Benchmark for (SeCl3)(AsF6) (P21/c)

Volume. In the lab it is 19.31 Å³/atom (diffraction). Calculations give 18.09 Å³/atom with r²SCAN+rVV10.